Calculated properties

α-titanium by PBE => density of states within about 0.4 eV of the Fermi level 1.257 states/eV per atom, Drude plasma energy (mean over directions) 3.827 eV, Drude plasma energy (in the basal plane) 3.787 eV, Drude plasma energy (along c) 3.906 eV, resistivity times mean free path, ρλ (mean over directions) 11.69 10⁻¹⁶ Ω m², resistivity times mean free path, ρλ (in the basal plane) 12.71 10⁻¹⁶ Ω m²; vs measured: plasma energy 2.52 eV (Drude fit by eye to infrared optical constants)